According to SevenNet-l3i5 (machine-learned potential), MgB2O4 (space group #15) (remark: without LO-TO splitting) has a highest-frequency Γ mode without LO–TO splitting of 1076 cm^-1. At the MACE-MPA-0 (machine-learned potential) level, γ′-TiNi3 (remark: without LO-TO splitting) shows a highest-frequency Γ mode without LO–TO splitting of 267 cm^-1. According to PET-MAD-S 1.6 (machine-learned potential), Zn7Se3Te4 (space group #160) (remark: without LO-TO splitting) has a highest-frequency Γ mode without LO–TO splitting of 232 cm^-1. According to DFT (r2SCAN), SrCu2O2 (space group #141) (+2% axial strain along [001] at fixed cross-section) (remark: without LO-TO splitting) has a highest-frequency Γ mode without LO–TO splitting of 585 cm^-1. At the HSE03 level, FeCo2Ga (space group #225) (+2.4% equibiaxial strain in (001), other strain components zero) (remark: without LO-TO splitting) shows a highest-frequency Γ mode without LO–TO splitting of 246 cm^-1. At the DFT (PBEsol) level, paratellurite (TeO2) (-3% equibiaxial strain in (110), other strain components zero) (remark: without LO-TO splitting) shows a highest-frequency Γ mode without LO–TO splitting of 721 cm^-1. As measured, unstrained TeO2 (P43212) has a highest zone-centre phonon of 786 cm⁻¹ (single crystal, 85 K, Raman scattering). According to PET-OMat-S (machine-learned potential), ScTiPt2 (space group #123) (remark: without LO-TO splitting) has a highest-frequency Γ mode without LO–TO splitting of 269 cm^-1. According to DFT (PBEsol), Sn2CN4 (space group #41) (+2.4% axial strain along [001] at fixed cross-section) (remark: without LO-TO splitting) has a highest-frequency Γ mode without LO–TO splitting of 2159 cm^-1. At the hybrid DFT (HSE06) level, SrLaAuS3 (space group #63) (remark: without LO-TO splitting) shows a highest-frequency Γ mode without LO–TO splitting of 286 cm^-1. According to MACE-MPA-0 (machine-learned potential), chalcostibite CuSbS2 (-2.4% axial strain along [010] at fixed cross-section) (remark: without LO-TO splitting) has a highest-frequency Γ mode without LO–TO splitting of 309 cm^-1. In the lab, CuSbS2 (orthorhombic chalcostibite, Pnma) shows a highest zone-centre phonon of 332 cm⁻¹ (film, Raman spectroscopy). According to DFT (PBEsol), Ag4NiAu (space group #123) (remark: without LO-TO splitting) has a highest-frequency Γ mode without LO–TO splitting of 222 cm^-1. At the DFT (r2SCAN) level, HgO (space group #186) (remark: without LO-TO splitting) shows a highest-frequency Γ mode without LO–TO splitting of 281 cm^-1.